Calculated properties

Q: What does r2SCAN give for potassium zirconate (K₂ZrO₃) (Pnma, No. 62)?
A: The vibrational Helmholtz energy A_vib at 50 K is 50 meV per atom, the vibrational Helmholtz energy A_vib at 100 K is 47 meV per atom, the vibrational Helmholtz energy A_vib at 200 K is 32 meV per atom, the vibrational Helmholtz energy A_vib at 298 K is 9 meV per atom, the vibrational Helmholtz energy A_vib at 600 K is -102 meV per atom and the vibrational Helmholtz energy A_vib at 1000 K is -307 meV per atom.

Q: What does r²SCAN+rVV10 give for MgGa₂Te₄ (R3̄m, No. 166) (calculated at 600 K)?
A: The phonon thermal conductivity (κ_ph) is 1.9 W/(m·K), the isotope-pure lattice thermal conductivity (LTC) is 2.0 W/(m·K), the lattice thermal conductivity at a crystallite size of 100 nm is 1.5 W/(m·K), the lattice thermal diffusivity is 1.5 mm²/s, the C_V/V is 1.33 MJ/(m³ K) and the heat-capacity-weighted mean anharmonic linewidth relative to frequency (%) is 3.9.

Q: What does r2SCAN give for La₆Mg₂₃C (Fm3̄m, No. 225)?
A: The room-temperature resistivity is 170.0 μΩ·cm.

Task: estimate the r²SCAN+U and HSE06 result for MnWF₆ (R3̄, No. 148).
Answer: electronic contribution to the dielectric constant 2.34, ionic dielectric constant 3.76, optical index n 1.53, optical birefringence 0.025, normal-incidence reflectivity from ε_∞ 0.044 and α_e 8.47 Å³ per formula unit

Q: What does HSE06 + SOC give for conduction-band electrons in CaRh₂B₂ (Fddd, No. 70)?
A: The 600 K Seebeck coefficient when doped to 1e+18 carriers per cubic centimeter is 7 uV/K, the 600 K Seebeck coefficient when doped to 1e+19 carriers per cubic centimeter is 7 uV/K, the 600 K Seebeck coefficient when doped to 1e+20 carriers per cubic centimeter is 6 uV/K and the 600 K Seebeck coefficient when doped to 1e+21 carriers per cubic centimeter is -4 uV/K.

Task: estimate the r²SCAN + SOC result for conduction-band electrons in K₃PtH₅ (P4/mbm, No. 127).
Answer: 600 K Seebeck coefficient when doped to 1e+18 carriers per cubic centimeter -720 uV/K, 600 K Seebeck coefficient when doped to 1e+19 carriers per cubic centimeter -522 uV/K, 600 K Seebeck coefficient when doped to 1e+20 carriers per cubic centimeter -324 uV/K and 600 K Seebeck coefficient when doped to 1e+21 carriers per cubic centimeter -132 uV/K

Q: What does r²SCAN+U give for Ga2VMoO6 (C2/c) (remark: without LO-TO splitting)?
A: The highest Γ-point phonon frequency is 803 1/cm.

Q: What does r²SCAN+U give for NiTi₂O₅ (C2/c, No. 15) (calculated at 300 K)?
A: The cubic-to-harmonic force ratio in percent at classical thermal displacements is 15, the percent of heat-carrying phonon scattering due to four-phonon processes is 5 and the coherence contribution to lattice thermal conductivity in percent is 8.

Task: estimate the r²SCAN+U result for InV(PO₄)₂ (C2/m, No. 12).
Answer: In root mean square displacement (1D RMSD) at 298 K 0.074 Å, V root mean square displacement (1D RMSD) at 298 K 0.065 Å, P root mean square displacement (1D RMSD) at 298 K 0.063 Å and O root mean square displacement (1D RMSD) at 298 K 0.082 Å

Q: What does r²SCAN+rVV10 give for magnesium hexafluoroantimonate (MgSb₂F₁₂) (P1̄, No. 2)?
A: The theoretical E_g^dir (with SOC) is 5.56 eV.

Task: estimate the r2SCAN result for TlNi₂S₂ (I4/mmm, No. 139).
Answer: avg. on-site spring constant k of Tl 19 N/m, avg. on-site spring constant k of Ni 106 N/m and avg. on-site spring constant k of S 108 N/m

Q: What does r²SCAN+U give for the Mg 2p3/2 core level of MgInMoO4 (Imma)?
A: The E_B measured from E_VBM is 50.47 eV.

Q: What does r2SCAN give for Na2PdO3 (C2/m)?
A: The maximum phonon frequency is 598 1/cm, the ω_LO,max at Γ is 598 1/cm, the average phonon frequency is 341 1/cm, the equivalent Debye temperature for the first phonon frequency moment is 655 K, the largest phonon band gap is 50 1/cm and the zero-point energy (ZPE) is 63.5 meV per atom.

Q: What does r2SCAN give for zircon-type ytterbium arsenate?
A: The magnetic moment per atom is 0.00 μB per atom.

Task: estimate the r²SCAN + SOC result for positive charge carriers (holes) in VSbO₅ (C2/c, No. 15).
Answer: 600 K Seebeck coefficient when doped to 1e+18 carriers per cubic centimeter 782 uV/K, 600 K Seebeck coefficient when doped to 1e+19 carriers per cubic centimeter 584 uV/K, 600 K Seebeck coefficient when doped to 1e+20 carriers per cubic centimeter 386 uV/K and 600 K Seebeck coefficient when doped to 1e+21 carriers per cubic centimeter 188 uV/K

Task: estimate the r2SCAN result for LaRhSi (P2₁3, No. 198).
Answer: Drude plasma frequency 2.2 eV, rms electron speed at E_F 0.38 ×10⁶ m/s, total DOS at the Fermi level (both spins) 0.29 per eV per atom, electron–phonon mass-enhancement parameter λ 0.32, electron–phonon transport coupling constant λ_tr 0.31 and phonon energy at which the cumulative transport electron-phonon coupling reaches half its total 11 meV

Q: What does r2SCAN give for ScRu₆P₄ (P6̄m2, No. 187)?
A: The Sc root mean square displacement (1D RMSD) at 0 K is 0.050 Å, the Ru root mean square displacement (1D RMSD) at 0 K is 0.032 Å and the P root mean square displacement (1D RMSD) at 0 K is 0.043 Å.

Q: What does HSE06 + SOC give for positive charge carriers (holes) in Ag₄ZrSe₄ (I4̄2m, No. 121)?
A: The 300 K Seebeck coefficient when doped to 1e+18 carriers per cubic centimeter is 582 uV/K, the 300 K Seebeck coefficient when doped to 1e+19 carriers per cubic centimeter is 385 uV/K, the 300 K Seebeck coefficient when doped to 1e+20 carriers per cubic centimeter is 202 uV/K and the 300 K Seebeck coefficient when doped to 1e+21 carriers per cubic centimeter is 77 uV/K.

Q: What does r2SCAN give for Sr₂(CN₂)F₂ (P3̄m1, No. 164) (calculated at 600 K)?
A: The upper cut-off frequency enclosing 50% of the integrated spectral thermal conductivity κ(ω) for 100 nm grains is 83 1/cm and the upper cut-off frequency enclosing 90% of the integrated spectral thermal conductivity κ(ω) for 100 nm grains is 171 1/cm.

Task: estimate the HSE06 + SOC result for positive charge carriers (holes) in lithium ethanethiolate (C₂H₅LiS) (P2₁/c, No. 14).
Answer: 600 K Seebeck coefficient when doped to 1e+18 carriers per cubic centimeter 782 uV/K, 600 K Seebeck coefficient when doped to 1e+19 carriers per cubic centimeter 584 uV/K, 600 K Seebeck coefficient when doped to 1e+20 carriers per cubic centimeter 385 uV/K and 600 K Seebeck coefficient when doped to 1e+21 carriers per cubic centimeter 182 uV/K

In experiments on TeO2 (P41212), the refractive index is 2.26 (in the basal plane) and the refractive index is 2.411 (tetragonal, single crystal, at 632.8 nm, along c).
Q: What does r2SCAN give for paratellurite (tellurium dioxide)?
A: The ordinary refractive index is 2.190 and the refractive index for polarisation parallel to the c-axis is 2.331.

Q: What does r2SCAN give for Ba3In2O5Se (P4/mmm)?
A: The closest In–O contact distance is 2.07 Å, the closest Ba–O contact distance is 2.71 Å and the closest Ba–Se contact distance is 3.49 Å.

In the lab, Mn3(BO3)2 (Pnnm) shows a refractive index of 1.794 (at 589 nm, middle principal value).
Task: estimate the HSE06 result for Mn3(BO3)2 (Pnnm).
Answer: electronic contribution to the dielectric constant 3.29, optical index n 1.81, optical birefringence 0.030, normal-incidence reflectivity from ε_∞ 0.084 and α_e 12.0 Å³ per formula unit

Task: estimate the r2SCAN result for ordered Cd₀.₅Zn₀.₅S (Cm, No. 8) (remark: signs depend on the cell's orientation).
Answer: EO coefficient r11 -2.65 pm/V, EO coefficient r42 2.33 pm/V, EO coefficient r23 2.05 pm/V, EO coefficient r31 1.63 pm/V, EO coefficient r53 1.55 pm/V and EO coefficient r33 -1.37 pm/V